Computed values

When O_i (q = 0) in MgIrCu2 (P4/mmm, #123) (calculated in a cell of 32 atoms) is calculated with r2SCAN, the density of electronic states g(E) within roughly 0.4 eV on either side of the Fermi level is 0.439 states/eV per atom.
When Ga_Zn in Au7Zn (Fm-3m, #225) (substitution level 1/4) is calculated with LDA, the density of electronic states g(E) within roughly 0.4 eV on either side of the Fermi level is 0.316 states/eV per atom.
When MgCdZn2Te4 (Pm, #6) is calculated with DSH, the calculated largest energy gap near the Fermi level is 2.437 eV and the calculated gap between the highest occupied and lowest unoccupied levels is 2.437 eV.
When Fe5Si (Cmmm, #65) is calculated with PET-OMat-S (machine-learned potential), the bulk modulus K is 154 GPa.
When VCd3Ga3 (R-3m) is calculated with HSE06, the bulk modulus K is 83 GPa.
We ran r2SCAN on the (100) surface of AgCuSb (P4/nmm) (12.5 Å film) and found that its surface energy per unit area is 0.70 J m⁻².
We ran r2SCAN on Mg_i (q = 0) in Mg3TiTa3N8 (R-3m, #166) (calculated in a cell of 30 atoms) and found that its maximum atomic displacement in the host lattice is 0.090 Å.
We ran BEEF-vdW on Co_Ni (next to 8 Ni and 4 V) in V4Ni5 (I4/mmm, #139) (substitution level 1/15) (remark: doubtful: it includes the strain energy of another functional's geometry) and found that its substitutional energy is 0.26 eV.
We ran mTASK on Na4Cd4As3P (P-43m, #215) and found that its electron band mass is 0.07 m_e.
We ran PBEsol on the (100) MgCuZn2Se4 surface (I-42m, #121) (14.0 Å thick) and found that its surface energy per unit area is 0.52 J m⁻².
We ran SevenNet-l3i5 (machine-learned potential) on Zr_Cr (q = 0) in C15 ZrCr2 (chromium-rich, 24 atoms/cell) and found that its formation energy E_f is 1.77 eV.
When Va_In (q = 0) (site 1 of 4) in In4AlP4Sb (Cm, #8) (calculated in a cell of 30 atoms) is calculated with PBEsol (remark: doubtful: the moment doesn't fit the electron count, so bands are partly filled on this k-mesh), the total spin magnetic moment of the cell is 0.767 Bohr magnetons and the largest local magnetic moment (spin contribution) is 0.112 Bohr magnetons.
We ran LDA on a sheet of YZnPS and found that its EA is 5.36 eV.
We ran HSE06 on MgPb3S4 (R-3m, #166) and found that its average volume per atom is 24.3 Å³/atom.
We ran r2SCAN+rVV10 on Au_Cr (4-fold site) in Cr23C6 (Fm-3m, #225) (substitution level 1/23) and found that its substitutional energy is 0.86 eV.
When Se_P in ordered Ga0.75Al0.25P (I-42m, #121) (substitution level 1/16) is calculated with OFR2 (remark: doubtful: it includes the strain energy of another functional's geometry), the substitutional energy is 0.81 eV.
We ran HSEsol on the (100) Ca6IrAg5 surface (Cmmm, #65) (7.6 Å thick) (remark: doubtful) and found that its density of electronic states g(E) within roughly 0.2 eV on either side of the Fermi level is 0.354 states/eV per atom.
We ran SevenNet-0 (machine-learned potential) on Bi3SbTe2 (C2/c) (remark: doubtful: it relaxed to a cell whose proportions differ from the given one's by over 8%) and found that its average volume per atom is 34.0 Å³/atom.
When Ru_i (q = 0) in LaTa2Ru3 (P4/mmm, #123) (24-atom supercell, referenced to the pure elements) is calculated with PBEsol, the formation energy E_f is 3.90 eV.
We ran r2SCAN on a neutral Ti vacancy in Zr3Ti3NiSb2 (P31m) (27-atom cell, from the pure elements) and found that its formation energy E_f is 2.55 eV.
When strontium metasilicate (R-3m, #166) is calculated with PBEsol (remark: doubtful: two programs disagree under PBEsol), the hole conductivity effective mass (directional harmonic mean) is 1.334 m_e.
When the (11-20) silver aluminum selenide surface (P3m1, #156) (7.4 Å thick) is calculated with HSEsol, the calculated Eg^dir is 3.034 eV. Experiment gives bulk AgAlSe2 (I-42d) a band gap of 2.7 eV (powder, diffuse reflectance).
When Ta_Y in Ca4Y3ScTe8 (R-3m, #166) (substitution level 1/6) is calculated with r2SCAN, the a-axis length is 8.648 Å, the unit-cell parameter c is 21.91 Å, the mean distance between the dopant and its 6 nearest neighbours is 3.009 Å and the relative change in volume per atom is -1.702 %.
When Sb_Te (site 4 of 6) in Ge3Bi2Te6 (Cm, #8) (substitution level 1/18) is calculated with r2SCAN, the density of electronic states g(E) within roughly 0.4 eV on either side of the Fermi level is 0.173 states/eV per atom.